DFT results

DFT-PBE run on SnPb2Ge3 [I-4m2] finished: formation energy from the elements = 0.2 eV/atom
MACE-MPA-0 (machine-learned potential) run on HfMoN2 [P-6m2] (remark: doubtful: it relaxed to a cell whose proportions differ from the given one's by over 8%) finished: K_0 = 209 GPa
PET-OMat-S (machine-learned potential) run on PtCoSi4 [R-3m] finished: formation energy from the elements = -0.5 eV/atom
r2SCAN+rVV10 run on CsLiCoF4 [P4/mmm], at 3 GPa finished: largest local spin magnetic moment μ_spin = 2.506 Bohr magnetons
DFT (r2SCAN) run on Ga6AlN7 [C2/m], ε_biax = +1% in the (100) plane (remark: doubtful) finished: directionally averaged hole effective mass (harmonic mean) = 0.770 m_0
MACE-MPA-0 (machine-learned potential) run on MgCdZn2O4 [C2], Amm2 order finished: V/N = 14 Å³ per atom
DFT (LDA) run on PbTi2SnO6 [P4/mmm] finished: calculated E_g = 1.2 eV
GFN1-xTB (tight binding) run on zinc-blende SiGe [F-43m], (001)-plane biaxial strain: +1.5%, cell clamped out of plane (remark: without LO-TO splitting) finished: maximum zone-center phonon frequency (no LO-TO splitting) = 314 cm⁻¹; vs lab value: Si0.5Ge0.5 (diamond-type random alloy, Fd-3m): highest zone-centre phonon 490 cm⁻¹ (film, 300 K, Raman scattering)
DFT-PBEsol run on YBa2Cu3O7 [Pmmm], -1% uniaxial strain along [100] finished: V/N = 13 Å³ per atom; vs lab value: unstrained YBa2Cu3O7 (Pmmm): volume 13.24 Å³/atom (diffraction)
PW91 run on Gd2AuSb4 [P-4m2] finished: N(E) within ~0.2 eV of E_F = 0.441 states/eV per atom, near-E_F spin polarization = -3.40 %, largest local spin magnetic moment μ_spin = 7.103 Bohr magnetons
PET-OMat-S (machine-learned potential) run on Mg2STe [Cm] finished: V/N = 28 Å³ per atom
DFT-PBEsol run on Na3Cr3GeO8 [P2/m], +2% uniaxial strain along [010], other dimensions held finished: directionally averaged hole effective mass (harmonic mean) = 3.044 m_0, largest local spin magnetic moment μ_spin = 2.736 Bohr magnetons, E_strained − E_unstrained = 3.647 meV atom⁻¹, uniaxial stress (tension positive) = 5.828 GPa
r2SCAN+rVV10 run on zirconium(I) bromide [R-3m] finished: average electron speed at the Fermi level = 1.764 10⁵ m/s
r2SCAN+D3(BJ) run on W3MoSe3Te5 [Pm], +0.8% uniaxial deformation along [010] finished: N(E) within ~0.4 eV of E_F = 0.221 states/eV per atom
DFT (r2SCAN) run on InGa [Aem2] finished: V/N = 24 Å³ per atom
hybrid DFT (HSE06) run on HgF [P63mc] finished: calculated E_g = 0.0 eV
DFT (r2SCAN) run on Zn5S2Se3 [I-4m2] (remark: doubtful: it includes the strain energy of another functional's geometry) finished: formation energy from the elements = -0.9 eV/atom
MACE-MPA-0 (machine-learned potential) run on rock-salt titanium mononitride [Fm-3m] finished: Voigt–Reuss–Hill shear modulus = 163.9 GPa, Hill-averaged Young's modulus = 401.3 GPa, C11 = 542.7 GPa, C12 = 92.24 GPa, C44 = 132.3 GPa, Poisson's ratio (Voigt–Reuss–Hill average) = 0.224; vs lab value: shear modulus 173 GPa (Brillouin scattering), Young's modulus 450 GPa (298 K), C11 625 GPa (cubic), C12 165 GPa (cubic), C44 163 GPa (cubic), Poisson's ratio 0.222 (ceramic, hot isostatically pressed at 180 MPa, about 99.3% dense, vibrating discs)
DFT (LDA) run on FeNiB2 [I41md] finished: N(E) within ~0.4 eV of E_F = 0.523 states/eV per atom, near-E_F spin polarization = -40.47 %, largest local spin magnetic moment μ_spin = 0.797 Bohr magnetons
DFT-PBEsol run on CdCu3O4 [Pm] finished: DOS at the Fermi level = 0.602 states/eV per atom
rev-vdW-DF2 run on MnNi2 [I4/mmm] (remark: not the ground state) finished: V/N = 11 Å³ per atom
HSE06@PBE run on Hf3SiO8 [P2/m], at 8 GPa finished: calculated lowest direct bandgap = 4.988 eV
PET-OMat-S (machine-learned potential) run on lutetium orthoniobate [P-4m2], at 2.5 GPa finished: V/N = 11 Å³ per atom
HSE06@PBE run on CdSr3F8 [C2/m] finished: calculated E_g = 7.1 eV
r2SCAN+D3(BJ) run on KGeI3 [Pm-3m] finished: directionally averaged hole effective mass (harmonic mean) = 0.036 m_0
MS2 run on B82 Ni2In (remark: doubtful: it includes the strain energy of another functional's geometry) finished: formation energy from the elements = 0.0 eV/atom
PBE+D3(BJ) run on NbMo3Se8 [Pmm2], ε_biax = -0.75% in the (001) plane finished: V/N = 20 Å³ per atom
hybrid DFT (HSE06) run on Ba3ZrTi2O9 [P4/mmm], +4.5% shear strain between [100] and [001] finished: calculated E_g = 3.2 eV
optB88-vdW run on cubic Li3Bi [Fm-3m] (remark: without LO-TO splitting) finished: maximum zone-center phonon frequency (no LO-TO splitting) = 312 cm⁻¹
DFT (r2SCAN) run on In2GaAlSb4 [Cm] finished: V/N = 32 Å³ per atom
GFN1-xTB (tight binding) run on InGaAl2P4 [Pm], -1.5% uniaxial deformation along [010] finished: V/N = 23 Å³ per atom
DFT-PBEsol run on PbTiS3 [Pm-3m] finished: N(E) within ~0.2 eV of E_F = 0.321 states/eV per atom